Simulation summary

Formula, Space group, Case, experiment, Functional, Remark, Result
zirconium platinum germanide (ZrPtGe), F-43m, -, -, PET-MAD-S 1.6 (machine-learned potential), without LO-TO splitting, highest optical phonon frequency at Γ 204 cm-1
AgHZnP2O7, P-1, -, -, MACE-MPA-0 (machine-learned potential), without LO-TO splitting, highest optical phonon frequency at Γ 2599 cm-1
YTaO4 (yttrium orthotantalate), Cmc21, at 10 GPa, YTaO4 (P2/c) at ambient pressure: volume 12.21 Å³/atom (diffraction), MACE-MPA-0 (machine-learned potential), -, V/N 12.4 A^3/atom
ruthenium lead silicide (Ru4PbSi3), R3, -, -, GGA-PBE, -, V/N 15.0 A^3/atom